Crystal  Space group  Theory  Remark  Formation enthalpy [eV/atom]  measured
VMn$_{2}$  No. 227  BLYP  -  -0.1  -
NiHf  No. 157  DFT-LDA  doubtful: it includes the strain energy of another functional's geometry  -0.4  NiHf (Cmcm): formation enthalpy = -96.7 kJ/mol (by direct synthesis calorimetry)
BaZn$_{3}$Si  No. 129  DFT (PBEsol)  -  -0.2  -
CaSbSe$_{2}$F  No. 129  DFT-LDA  doubtful: it includes the strain energy of another functional's geometry  -1.8  -
LaCoGaSi  No. 63  r2SCAN meta-GGA  -  -0.6  -
Hf$_{5}$Se$_{3}$S  No. 8  DFT-LDA  doubtful: it includes the strain energy of another functional's geometry  -1.1  -
ZrSi$_{4}$C$_{5}$  No. 156  DFT (PBEsol)  -  -0.1  -
Y$_{3}$NiIn$_{5}$  No. 189  HSE06 hybrid DFT  -  -0.6  -
MgMnCoPt  P-42m  HSE06 hybrid DFT  doubtful: it includes the strain energy of another functional's geometry  -0.4  -
BaAuSn  No. 47  DFT (PBEsol)  -  -0.7  -
C$_{2}$N$_{2}$O$_{3}$  No. 62  r2SCAN+D3(BJ)  -  0.5  -
KScSeTe  No. 160  DFT-LDA  -  -1.6  -